Computed values

With r²SCAN, harmonic, we obtain for MgSnN2 (space group R-3m) a lowest optical phonon at Γ (negative if imaginary) by r2SCAN of 192 cm⁻¹, a highest phonon at Γ without the LO shift by r2SCAN of 611 cm⁻¹, a lowest phonon among the waves that double the cell (negative if imaginary) by r2SCAN of 89 cm⁻¹, a most imaginary phonon (negative, or 0 if there is none) by r2SCAN of 0 cm⁻¹, a top of the phonon spectrum by r2SCAN of 667 cm⁻¹ and a mean phonon frequency by r2SCAN of 361 cm⁻¹.

Calculations on FeCo2Ni (space group Fm-3m) with r²SCAN yield a density of 8.70 g/cm³, an energy above competing phases of 99 meV/atom, a cohesive energy of 4.72 eV/atom and a states at Fermi level of 0.68 per eV per atom.

With r²SCAN, we obtain for Ca2Fe3RuSi4 (space group P1) a density of 4.74 g/cm³, an energy above competing phases of 30 meV/atom, a cohesive energy of 4.77 eV/atom and a states at Fermi level of 0.38 per eV per atom.

With r²SCAN, we obtain for Cr5Ge (space group Immm) a density of 7.02 g/cm³, an energy above competing phases of 26 meV/atom, a cohesive energy of 3.53 eV/atom and a states at Fermi level of 0.46 per eV per atom.

Calculations on Rb3Y(AsO4)2 (space group P-3m1) with r²SCAN yield an electronic permittivity by r2SCAN of 2.81.

Calculations on MnS2 (space group P-3m1) with r²SCAN+rVV10 yield a net moment of 0.00 μB per atom.

With r²SCAN, at 300 K with vibrations, we obtain for LuZrO3F (space group P21) a volume at 300 K with vibrations by r2SCAN of 12.16 Å³ per atom.

Calculations on alpha-Ti (space group P63/mmc) with r²SCAN yield a net moment of 0.00 μB per atom.

With r²SCAN+U, we obtain for MnAlO3 (space group P-1) a largest atomic moment of 3.28 μB, a magnetisation of 0.00 T and a lead of parallel spins over the best other order of -40 meV per magnetic atom.

With r²SCAN, we obtain for EuTa2S6 (space group P21/c) a volume of 23.1 Å³ per atom.

Calculations on LiMn2H4 (space group Fd-3m) with r²SCAN yield a volume of 7.8 Å³ per atom.

Calculations on YSi5 (space group Pm) with r²SCAN yield a net moment of 0.00 μB per atom.

Calculations on NbPO5 (space group C2/c) with r²SCAN yield a density of 4.30 g/cm³, an energy above competing phases of 226 meV/atom and a cohesive energy of 5.88 eV/atom.

With r²SCAN+U, we obtain for Cr2TiO6 (space group P42/mnm) a largest atomic moment of 1.88 μB, a magnetisation of 0.53 T, a size of the spin polarisation at Fermi level of 100 % and a lead of parallel spins over the best other order of 52 meV per magnetic atom.

Calculations on Ga2GeTe4 (space group Cm) with r²SCAN+rVV10 yield a density of 5.58 g/cm³, an energy above competing phases of 53 meV/atom and a cohesive energy of 3.12 eV/atom.

With r²SCAN+U, we obtain for Hf2VO6 (space group P42/mnm) a computed band gap of 1.32 eV.

Calculations on Sr3ScInSb4 (space group Pnnm) with HSE06 yield a computed least direct gap of 0.92 eV and a density of 5.03 g/cm³.

Calculations on CuGaP (space group Imm2) with r²SCAN+rVV10 yield a volume of 17.0 Å³ per atom.

Calculations on NiPdAs (space group P4/nmm) with r²SCAN yield a volume of 14.1 Å³ per atom.

With r²SCAN+rVV10, we obtain for Al4As2Se3 (space group Cc) a density of 3.81 g/cm³, an energy above competing phases of 5 meV/atom and a cohesive energy of 4.06 eV/atom.

With r²SCAN+rVV10, we obtain for VTe2 (space group C2/m) an energy of formation of -0.45 eV per atom.

With r²SCAN, we obtain for Ti2FeCoSi (space group Imm2) an energy of formation of -0.37 eV per atom.

Calculations on Fe2Au5As3 (space group P21) with r²SCAN+rVV10 yield a largest atomic moment of 2.86 μB, a magnetisation of 0.00 T, a size of the spin polarisation at Fermi level of 0.00 % and a lead of parallel spins over the best other order of -18 meV per magnetic atom.

With HSE06, we obtain for Li3YMn2Zr2N6 (space group Cm) a computed least direct gap of 2.59 eV.

Calculations on SrCu2RhN3 (space group P-1) with r²SCAN yield a net moment of 0.00 μB per atom.

In the lab, TiCo (Pm-3m) shows a shear modulus of 54 GPa and a Young's modulus of 143 GPa. Calculations on CsCl-type TiCo with r²SCAN yield a shear modulus of 90 GPa and a Young's modulus of 227 GPa.

Calculations on MoO2Cl (space group Cm) with r²SCAN+rVV10 yield a bulk modulus of 47 GPa.

With r²SCAN+rVV10, we obtain for MgAu2S2 (space group I41/amd) an energy of formation of -0.45 eV per atom.

Calculations on InTaF8 (space group P21/c) with r²SCAN+rVV10 yield a density of 5.29 g/cm³, an energy above competing phases of 21 meV/atom and a cohesive energy of 5.02 eV/atom.

Calculations on Y3Fe4Si6 (space group Cmmm) with r²SCAN yield a density of 5.15 g/cm³, an energy above competing phases of 17 meV/atom, a cohesive energy of 5.13 eV/atom and a states at Fermi level of 0.31 per eV per atom.

With PET-MAD, harmonic, on a structure that the potential relaxed and DFT didn't, we obtain for ZrAsF (space group P4/nmm) a lowest optical phonon at Γ (negative if imaginary) by a learned potential of 112 cm⁻¹, a highest phonon at Γ without the LO shift by a learned potential of 342 cm⁻¹, a lowest phonon among the waves that double the cell (negative if imaginary) by a learned potential of 47 cm⁻¹, a most imaginary phonon (negative, or 0 if there is none) by a learned potential of 0 cm⁻¹, a top of the phonon spectrum by a learned potential of 363 cm⁻¹ and a mean phonon frequency by a learned potential of 203 cm⁻¹.

With r²SCAN, we obtain for Sc2AlN3 (space group Pmn21) a volume of 11.3 Å³ per atom.